[r2SCAN] YGe3N5 (space group P212121): heat of formation = -0.45 eV per atom
[r2SCAN+U] Ni₂InAlO₅ (space group P2₁): heat of formation = -2.00 eV per atom
[r2SCAN+U] KFeO₂ (space group Pna2₁): heat of formation = -1.72 eV per atom [observed: KFeO2 (Pbca): formation enthalpy = -691 kJ/mol (298 K, thermochemical tables)]
[r2SCAN+rVV10] Bi₂TeSe₆ (space group P2₁): heat of formation = -0.23 eV per atom